Crystal  Space group  System  Theory  Remark  Result  lab value
Nb$_2$SrO$_6$  Pbam  -  MACE-MPA-0 (machine-learned potential)  -  Hill shear modulus 47.15 GPa; VRH Young's modulus 123.2 GPa; max. Γ phonon freq. (computed cell) 851.6 1/cm; Poisson's ratio (Voigt–Reuss–Hill average) 0.306; polycrystalline longitudinal elastic wave velocity v$_l$ 5.875 km/s; transverse wave speed c$_T$ in a polycrystalline solid 3.106 km/s  -
AgAsCO  P2$_1$/m  -  rVV10  -  lowest optical-branch frequency at the BZ center (negative for an imaginary mode) 30.45 1/cm  -
ordered Hf$_{0.75}$Ti$_{0.25}$O$_2$  C2/m  -0.8% isotropic strain within the (001) plane  r²SCAN+D3(BJ)  without LO-TO splitting  top zone-centre optical mode 818 1/cm  -
Be$_4$CdSSe$_4$  I-4m2  -  PBEsol  -  Hill shear modulus 40.86 GPa; VRH Young's modulus 103.9 GPa; second-order elastic constant C$_{11}$ 137.9 GPa; second-order elastic constant C$_{12}$ 28.44 GPa; second-order elastic constant C$_{13}$ 55.97 GPa  -
AlInCuLiTe$_4$  I-4  [110] axis strained uniaxially by +1%  PET-MAD-S 1.6 (machine-learned potential)  -  strain energy per atom 0.401 meV/atom; σ$_{uniaxial}$ (tensile > 0) 0.443 GPa  -
Ba2SnO4  Pbam  -  AM05  -  mean clamped-ion dielectric constant 4.298; directionally averaged long-wavelength refractive index 2.073  -
K2AuCuTe2  C2/m  -  PBEsol  -  hole effective mass (harmonic mean over directions) 0.304 m0  -
HfTiNbGe  P4mm  -  HSE06  -  computed band-gap energy 0.00 eV  -
RuTiWV  F-43m  -  PET-OMAD-S (machine-learned potential)  -  bulk modulus B$_0$ 225 GPa  -
VCu$_2$S$_4$  P-42m  -  LDA  -  mean atomic volume 19.0 Å³/atom  -
CuSr$_2$S$_3$  Immm  -  SevenNet-l3i5 (machine-learned potential)  without LO-TO splitting  top zone-centre optical mode 245 1/cm  -
Cu2InGaSe2Te2  C2  -1.5% biaxial strain in the (001) plane  PBEsol  -  mean atomic volume 25.0 Å³/atom  -
monoclinic K2SnPbF6  #6  -  LDA  -  enthalpy of formation -2.59 eV atom⁻¹  -
ZnPt$_7$  Fm-3m  -  BEEF-vdW  -  mean atomic volume 15.7 Å³/atom  -
N  Immm  at 1.5 GPa  PBE0  -  computed band-gap energy 9.64 eV  N2 (Pa-3): optical gap = 8.5 eV (film, 6 K, VUV absorption)
InScCs$_2$Te$_4$  C2  -  r2SCAN  -  lowest optical-branch frequency at the BZ center (negative for an imaginary mode) 22.16 1/cm; mean clamped-ion dielectric constant 4.572; directionally averaged long-wavelength refractive index 2.138  -